Simulation summary

At the r2SCAN+SOC level, Zr3Zn4Si2 in P-62m shows an atomic volume of 16 Å3/atom.
According to PET-OMAD-S (machine-learned potential), Lu4AsTe3 in Cmmm (at 1.5 gigapascals) (remark: doubtful: it relaxed to a cell whose proportions differ from the given one's by over 8%) has an atomic volume of 25 Å3/atom.
According to r²SCAN, calcium vanadium oxide (CaV2O4) in Fd-3m has an atomic volume of 12 Å3/atom. Experiment gives CaV2O4 (Pnma) a volume of 10.54 Å³/atom (diffraction).
At the r2SCAN+D4 level, Cs2UO4 in I4/mmm shows an atomic volume of 21 Å3/atom.